LaGa2 (P6/mmm), +2% uniaxial strain along [1-100], other dimensions held | SG4 | D(E) averaged from about 0.2 eV below to about 0.2 eV above EF 0.546 states/eV per atom | mean carrier speed at the Fermi energy 4.640 10⁵ m/s | strain energy per atom 4.319 meV atom⁻¹ | σ_uniaxial (tensile > 0) 3.243 GPa
CaPb2S3 (P-3m1) | WC | orientationally averaged effective hole mass (harmonic average) 0.238 m₀ | VRH shear modulus G 34.61 GPa | isotropic Young's modulus in the Voigt–Reuss–Hill (VRH) scheme 87.40 GPa | stiffness matrix element C11 103.2 GPa | stiffness matrix element C12 32.57 GPa
CrCu2NZn (P4/mmm), -1.5% (001) biaxial strain | GGA-PBEsol | strain energy per atom 4.816 meV atom⁻¹ | average in-plane stress (tensile positive) -4.686 GPa
Lu5HfN6 (C2/m) | GGA-PBEsol | theoretical E_gap 0.0 eV
FeMnZn2 (I4/mmm), pressure: 3 GPa | GGA-PBEsol | stiffness matrix element C12 132.7 GPa | stiffness matrix element C13 133.8 GPa | stiffness matrix element C33 203.8 GPa | stiffness matrix element C44 125.0 GPa | largest local magnetic moment (spin contribution) 2.874 μB | ν_VRH 0.295
Mg6S5Te (C2) | r²SCAN | CBM effective mass 0.30 m₀
CoPt (P-3m1), +1% (0001) biaxial strain | LAK | volume per atom 14 Å³ per atom; vs measured: unstrained CoPt (P4/mmm): volume 13.34 Å³/atom (diffraction)
As4Te3 (R-3m), +1.2% (0001) biaxial strain | r²SCAN+D3(BJ) | strain component in the direction normal to (0001) -1.613 %